Simulation summary

orthorhombic Pt₅Ni in #38 | r²SCAN | magnetic moment: 0.49 μB per atom
trigonal ZrVSe₃Te in #156 | HSE06 | magnetic moment: 0.24 μB per atom
rhombohedral HgMnSe₂ in #160 | optB88-vdW (remark: not the ground state) | magnetic moment: 1.25 μB per atom
L12 Fe3Pt in Pm-3m, -2.4% biaxial strain in the (110) plane | r²SCAN | magnetic moment: 2.32 μB per atom; vs experiment: unstrained Fe3Pt (Cu3Au type, Pm-3m): saturation moment per atom = 2.24 μB (0 K, ordered state)
cubic Ta₂WCo in #225 | HSE06 | magnetic moment: 0.29 μB per atom
monoclinic Ba₂CuNiO₄ in #12 | PBEsol+SOC | magnetic moment: 0.12 μB per atom
trigonal SrGdAu₂Ga₂ in #164 | r²SCAN | magnetic moment: 1.22 μB per atom
cubic HfFe₅ in #216, +3.6% uniaxial strain along [110], other dimensions held | OFR2 | magnetic moment: 1.90 μB per atom
trigonal CdCo₂O₃ in #156 | LDA+U (remark: not the ground state) | magnetic moment: 1.00 μB per atom
tetragonal Mn₂CuGe in #123 | PBEsol | magnetic moment: 1.24 μB per atom
monoclinic OsHBr₆ in #12, at 4 GPa | r2SCAN+D3(BJ) | magnetic moment: 0.00 μB per atom
rhombohedral GdYIr₃Ga in #160 | HSE06 | magnetic moment: 1.18 μB per atom
trigonal MnSeF in #156, +2.25% shear strain between [11-20] and [1-100] | LDA | magnetic moment: 1.33 μB per atom
trigonal CoPdAg₂In in #156, +2.4% biaxial strain in the (0001) plane | LDA (VWN) | magnetic moment: 0.37 μB per atom
cubic MoCu₃ in #221 | AM05 (remark: not the ground state) | magnetic moment: 0.31 μB per atom
tetragonal VCo₃Al₂ in #123 | rVV10 | magnetic moment: 0.37 μB per atom
cubic MnCoNiSn in #216, on the lattice of MnCoNiAl | r²SCAN | magnetic moment: 1.40 μB per atom; vs experiment: unstrained MnCoNiSn (F-43m): saturation moment per atom = 1.2 μB (5 K, magnetisation isotherm to 50 kOe)
cubic VIr in #221 | SCAN | magnetic moment: 0.85 μB per atom
TlFeB2O6 in R-3, on the lattice of InFeB2O6 | HSE06 | magnetic moment: 0.50 μB per atom
FePt4 in C2/m | rVV10+SOC | magnetic moment: 0.69 μB per atom
rhombohedral Cd₂Fe₃Si in #166 | HSE12s | magnetic moment: 1.47 μB per atom
LiRuF6 in P312, +2% biaxial strain in the (11-20) plane | BLYP | magnetic moment: 0.38 μB per atom
trigonal VSSe in #156 | HSE06+D3(BJ) | magnetic moment: 0.33 μB per atom
hexagonal InFeO₃ in #194 | r²SCAN (remark: not the ground state) | magnetic moment: 1.00 μB per atom
hexagonal Co₂Si (dicobalt silicide) in #189 | PBEsol | magnetic moment: 0.54 μB per atom
CrN in I4/mmm | PBEsol+SOC | magnetic moment: 0.00 μB per atom
cubic Fr₂MoAgI₆ in #225 | mBJ | magnetic moment: 0.30 μB per atom
orthorhombic ScPt₂Ni in #65 | HSE06 | magnetic moment: 0.20 μB per atom
Sc2CoAg in P4/mmm | MS-PBEl (remark: doubtful) | magnetic moment: 0.19 μB per atom
L10 PtMn, +1.5% biaxial strain in the (110) plane | r²SCAN | magnetic moment: 0.00 μB per atom
CrSiTe3 in R-3, +2.4% uniaxial strain along [1-100] | PBEsol+SOC | magnetic moment: 0.60 μB per atom; vs experiment: unstrained CrSiTe3 (layered van der Waals honeycomb, R-3): saturation moment per atom = 0.6 μB (single crystal, 2 K, isothermal magnetization)
cubic Gd₃ScO in #221, at 3 GPa | PBEsol+SOC (remark: not the ground state) | magnetic moment: 4.27 μB per atom